Computed values

Crystal & Space group & System & Functional & Atomic volume [Å3/atom] & measured \\
\hline
CO2 & R-3c & at 4 GPa & BLYP+D3 & 11.7 & CO2 (Pa-3) at ambient pressure: volume = 14.82 Å³/atom (150 K, diffraction) \\
In$_{2}$MnSn$_{2}$S$_{6}$ & C2/m, #12 & - & GGA-PBEsol & 22.0 & - \\
La$_{2}$PdCuSi$_{4}$ & Amm2, #38 & - & MACE-MPA-0 (machine-learned potential) & 19.3 & - \\
Mg2La2Sb2P & I4/mmm & - & HSE06 hybrid DFT & 27.7 & - \\
Ir$_{3}$Fe$_{3}$Pd & Cmcm, #63 & pressurized to 6 GPa & PET-OMat-S (machine-learned potential) & 12.7 & - \\
Li$_{3}$VTe$_{4}$ & P$\bar{4}$3m, #215 & - & r2SCAN meta-GGA & 35.6 & - \\
MoCrIr$_{6}$ & P4/mmm, #123 & uniaxially strained by -3% along [100] & GGA-PBEsol & 13.7 & - \\
Pb3Hg2S5 & C2/m & - & GGA-PBEsol & 23.9 & - \\
ordered Ga$_{0.4}$Al$_{0.6}$P & Cm, #8 & uniaxially strained by +1.5% along [100] & r2SCAN meta-GGA & 20.6 & - \\
Pb$_{4}$SSe$_{2}$Te & F222, #22 & - & r2SCAN meta-GGA & 30.3 & - \\
PtPdCo6Si4 & Pm & - & PET-OMat-S (machine-learned potential) & 11.7 & - \\
Ge$_{3}$Si$_{4}$C$_{3}$ & R3m, #160 & uniaxially strained by +3% along [11$\bar{2}$0] & GGA-PBEsol & 15.0 & - \\
NbNiSi$_{3}$ & Cmmm, #65 & uniaxially strained by -1.6% along [001] & r²SCAN+rVV10 & 14.0 & - \\
Mg$_{2}$Sc$_{6}$O & Fm$\bar{3}$m, #225 & -3% (110) biaxial strain & HSE06 hybrid DFT & 20.0 & - \\
TiCo & Pm$\bar{3}$m, #221 & uniaxially strained by -1.2% along [111] & GGA-PBEsol & 12.6 & - \\
beta-ZrSi & Cmcm & +0.75% uniaxial strain along [100] & GGA-PBEsol & 17.3 & unstrained ZrSi (Cmcm): volume = 17.49 Å³/atom (diffraction) \\
Cs3NiO2 & P42/mnm & - & SevenNet-0 (machine-learned potential) & 29.7 & - \\
MoRuCoSi$_{3}$ & Pmm2, #25 & - & GGA-PBEsol & 14.4 & - \\
PbCl2-type SnCl$_{2}$ & - & starting from the orthorhombic Pnma phase & vdW-DF-cx & 24.5 & volume = 26.49 Å³/atom (diffraction) \\
TaW$_{6}$Ru & P4/mmm, #123 & - & r2SCAN meta-GGA & 15.9 & - \\
ErOs$_{2}$ & Fd$\bar{3}$m, #227 & - & r2SCAN meta-GGA & 17.6 & - \\
ScPt$_{5}$P & P4/mmm, #123 & - & HISS & 15.3 & - \\
KPN2 & Fd-3m, cubic & - & PET-MAD-S 1.6+D3(BJ) (machine-learned potential) & 12.6 & - \\
Hf2WC2N & Imm2 & - & r2SCAN meta-GGA & 11.5 & - \\